LaCo2B2 [I4/mmm], -2% biaxial strain in the (001) plane / PBEsol / theoretical band gap 0.00 eV [expt.: unstrained LaCo2B2 (I4/mmm): band gap = 0 eV (metallic, no gap)]
HgMnSeTe [P3m1] / r2SCAN (remark: not the ground state) / formation energy -0.46 eV/atom
LaIrBiO6 [P312] / PBEsol / magnetic moment 0.10 μB/atom
Hf-Pd compound Hf4Pd [I4/mmm] / optB86b-vdW / density of states within about 0.2 eV of the Fermi level 1.058 states/eV per atom